Calculated properties

Crystal	Symmetry	System	Method	Result	experiment
AgTaZr	P4/nmm	-	r²SCAN	lattice constant a 3.421 Å; lattice constant c 9.841 Å; density 10.96 g/cm³; mean distance to the nearest neighbour 2.877 Å; mean distance from Ag to its 14 nearest neighbours 3.103 Å	-
beta-ErH2	-	-	GGA-PBEsol	lattice constant a 5.146 Å; density 8.249 g/cm³; mean distance to the nearest neighbour 2.228 Å; shortest distance from H to its first shell of neighbours 2.228 Å; longest distance from H to its first shell of neighbours 2.228 Å	a = 5.123 Å, density 8.36 g/cm³ (fluorite)
Sn$_3$HfO$_8$	P$\bar{4}$m2	under uniaxial strain of -0.5% in the [001] direction	r²SCAN	lattice constant a 3.985 Å; lattice constant c 10.36 Å; density 6.685 g/cm³; mean distance to the nearest neighbour 2.053 Å; shortest distance from Hf to its first shell of neighbours 2.064 Å; longest distance from Hf to its first shell of neighbours 2.132 Å	-
InSc$_2$N	C2/m	-	r²SCAN	lattice constant a 5.663 Å; lattice constant b 3.271 Å; lattice constant c 7.629 Å; density 5.305 g/cm³; mean distance to the nearest neighbour 2.460 Å; mean distance from N to its 6 nearest neighbours 2.238 Å	-
CdI2-type HfTe$_2$	-	-	r2SCAN+D3(BJ)	lattice constant a 3.972 Å; lattice constant c 6.765 Å; density 7.790 g/cm³; mean distance to the nearest neighbour 2.881 Å; shortest distance from Hf to its first shell of neighbours 2.881 Å; longest distance from Hf to its first shell of neighbours 2.881 Å	a = 3.949, c = 6.651 Å (octahedral coordination)
Pb2AlTaO6	Pmm2	-	r²SCAN	lattice constant a 3.954 Å; lattice constant b 7.836 Å; lattice constant c 3.954 Å; density 9.738 g/cm³; mean distance to the nearest neighbour 2.080 Å	-
Tl3VO4	Imm2	+1.5% uniaxial strain along [100]	r²SCAN	lattice constant a 5.968 Å; lattice constant b 8.194 Å; lattice constant c 6.462 Å; density 7.651 g/cm³; mean distance to the nearest neighbour 2.013 Å; shortest distance from V to its first shell of neighbours 1.706 Å	-
chalcopyrite InCuSe$_2$	-	at a pressure of 2 GPa	r²SCAN	lattice constant a 5.745 Å; lattice constant c 11.56 Å; density 5.857 g/cm³; mean distance to the nearest neighbour 2.446 Å; shortest distance from In to its first shell of neighbours 2.599 Å; longest distance from In to its first shell of neighbours 2.599 Å	InCuSe2 (chalcopyrite, I-42d) at ambient pressure: a = 5.77 Å (X-ray diffraction), density 5.77 g/cm³
ZrSc$_3$	Cmmm	-	r²SCAN	lattice constant a 6.486 Å; lattice constant b 9.250 Å; lattice constant c 3.229 Å; density 3.875 g/cm³; mean distance to the nearest neighbour 3.229 Å	-
Pt2Mo-type Ni$_2$V	Immm	under uniaxial strain of +2% in the [001] direction	r²SCAN	lattice constant a 2.514 Å; lattice constant b 3.475 Å; lattice constant c 7.688 Å; density 8.325 g/cm³; mean distance to the nearest neighbour 2.496 Å; shortest distance from Ni to its first shell of neighbours 2.494 Å	Ni2V (Immm): a = 2.559, b = 3.549, c = 7.641 Å (diffraction, on the paper's own axes)
AgNi$_2$Cr	P4/mmm	at a pressure of 2.5 GPa	r²SCAN	lattice constant a 2.579 Å; lattice constant c 7.294 Å; density 9.493 g/cm³; mean distance to the nearest neighbour 2.475 Å; shortest distance from Ag to its first shell of neighbours 2.579 Å; longest distance from Ag to its first shell of neighbours 2.725 Å	-
Al$_3$CoRu$_2$	P$\bar{3}$m1	-	r²SCAN	lattice constant a 4.152 Å; lattice constant c 5.091 Å; density 7.471 g/cm³; mean distance to the nearest neighbour 2.514 Å	-
B2 RuV	Pm$\bar{3}$m	(111) biaxial strain, ε = -2%	r²SCAN	lattice constant a 2.968 Å; density 9.664 g/cm³; mean distance to the nearest neighbour 2.547 Å; shortest distance from V to its first shell of neighbours 2.547 Å; longest distance from V to its first shell of neighbours 2.641 Å; strain normal to the (111) plane 2.130 %	unstrained RuV (Pm-3m): a = 3.003 Å (polycrystal, X-ray diffraction)
Zn$_3$CdSe$_4$	P$\bar{4}$m2	-	HSE	lattice constant a 4.097 Å; lattice constant c 11.69 Å; density 5.285 g/cm³; mean distance to the nearest neighbour 2.497 Å	-
Na2LiInBr6	R3	-	r²SCAN	lattice constant a 6.991 Å; lattice constant c 21.02 Å; density 3.623 g/cm³; mean distance to the nearest neighbour 2.741 Å; mean distance from Br to its 4 nearest neighbours 2.848 Å	-
Ni$_6$CuNb	Cmmm	at a pressure of 4 GPa	r²SCAN	lattice constant a 5.068 Å; lattice constant b 6.964 Å; lattice constant c 5.073 Å; density 9.435 g/cm³; mean distance to the nearest neighbour 2.474 Å; shortest distance from Cu to its first shell of neighbours 2.477 Å	-
IrAsTe	Pmn2$_1$	-	r²SCAN	lattice constant a 3.939 Å; lattice constant b 5.067 Å; lattice constant c 6.210 Å; density 10.58 g/cm³; mean distance to the nearest neighbour 2.531 Å; shortest distance from As to its first shell of neighbours 2.486 Å	IrAsTe (pyrite-type derivative): density 11.19 g/cm³ (298 K, X-ray density)
MgRaPH	P3m1	-	r²SCAN	lattice constant a 4.467 Å; lattice constant c 5.302 Å; density 5.115 g/cm³; mean distance to the nearest neighbour 2.267 Å; shortest distance from Mg to its first shell of neighbours 1.904 Å; longest distance from Mg to its first shell of neighbours 1.904 Å	-
wurtzite CdO	-	-	r²SCAN	lattice constant a 3.652 Å; lattice constant c 5.627 Å; density 6.562 g/cm³; mean distance to the nearest neighbour 2.190 Å; mean distance from Cd to its 4 nearest neighbours 2.198 Å	CdO (halite type, Fm-3m): density 8.21 g/cm³
In$_3$AsS$_3$	Cm	under uniaxial strain of +4.5% in the [001] direction	HSE	lattice constant a 13.71 Å; lattice constant b 4.043 Å; lattice constant c 7.489 Å; density 4.182 g/cm³; mean distance to the nearest neighbour 2.478 Å; shortest distance from In to its first shell of neighbours 2.398 Å	-
Cu$_2$YLaS$_4$	P$\bar{3}$m1	(11$\bar{2}$0) biaxial strain, ε = +0.75%	r²SCAN	lattice constant a 4.267 Å; lattice constant c 14.17 Å; density 3.619 g/cm³; mean distance to the nearest neighbour 2.299 Å; shortest distance from Y to its first shell of neighbours 2.791 Å; longest distance from Y to its first shell of neighbours 2.805 Å	-
AlInO$_3$	R3m	-	r²SCAN	lattice constant a 3.243 Å; lattice constant c 17.94 Å; density 5.787 g/cm³; mean distance to the nearest neighbour 1.936 Å; shortest distance from O to its first shell of neighbours 1.872 Å; longest distance from O to its first shell of neighbours 1.890 Å	-
Cu2B2S3Se	C2	-2% biaxial strain in the (001) plane	r²SCAN	lattice constant a 10.23 Å; lattice constant b 4.913 Å; lattice constant c 5.183 Å; density 4.681 g/cm³; mean distance to the nearest neighbour 2.024 Å; shortest distance from Cu to its first shell of neighbours 2.244 Å	-
Cu$_3$PtRh$_2$	Amm2	-	r²SCAN	lattice constant a 3.818 Å; lattice constant b 3.760 Å; lattice constant c 10.87 Å; density 12.59 g/cm³; mean distance to the nearest neighbour 2.574 Å; shortest distance from Pt to its first shell of neighbours 2.630 Å	-